Al2 As1 Ga1 N2(100) slab (space group P21), 10.3 Å slab / PBE+D3(BJ) (remark: doubtful: it includes the strain energy of another functional's geometry) / surface energy σ 1.2 J/m^2
Mg1 Mn1 Te2 (space group P-4m2), point defect In_Mg, substituted fraction x = 1/8 / PBE / unit-cell parameter a 4.540 Å / lattice parameter c 6.399 Å / average distance from the impurity site to the 4 nearest atoms 2.968 Å / relative change in mean atomic volume 0.960 %
Ge4 S2 Se1 Te1 (space group Pm) / rev-vdW-DF2 / average layer-to-layer distance 5.535 Å
Al1 Ga3 In1 Sb5 (space group Imm2), neutral point defect V_Ga (site 1 of 3), supercell size: 30 atoms / PBE / calculated gap between the highest occupied and lowest unoccupied levels 0.000 eV
delta-NbNi3, point defect Fe_Nb, substituted fraction x = 1/8 / PBEsol / substitution energy 1.5 eV
orthorhombic PdSi(100) slab, 8.3 Å slab / r2SCAN / workfunction 4.9 eV
In3 S1 Se2 (space group Cm), freestanding sheet, 2-layer stack / PET-OMat-S+D3(BJ) (machine-learned potential) / cleavage energy E_cl 0.3 J/m^2
β-AlH3, neutral point defect V_H, 64-atom cell, Al-rich growth conditions / PET-OMat-S+D3(BJ) (machine-learned potential) / formation enthalpy 1.0 eV
Cd1 O4 Pb1 Zn1 (space group Pmma) / PBE / unit-cell parameter a 6.358 Å / lattice constant b 3.415 Å / lattice parameter c 9.109 Å / mass per unit volume 7.540 g/cm³ / nearest-neighbor distance averaged over all atoms 2.091 Å / avg. distance from Pb to its 6 NNs 2.242 Å
Te1 Zn1 (space group P6422) / r2SCAN+D3(BJ) / calculated largest gap near E_F 1.092 eV / calculated gap between the highest occupied and lowest unoccupied levels 1.092 eV; vs experiment: Te1 Zn1 (F-43m): band gap 2.39 eV (2 K)
Mo1 S1 Te1 (space group P63mc), freestanding sheet, 3-layer stack / PET-OMat-S+D3(BJ) (machine-learned potential) / cleavage energy E_cl 0.7 J/m^2
C1 Nb1 Ta1 (space group P3m1), point defect Sc_Nb, substituted fraction x = 1/9 / PBEsol / substitution energy 0.5 eV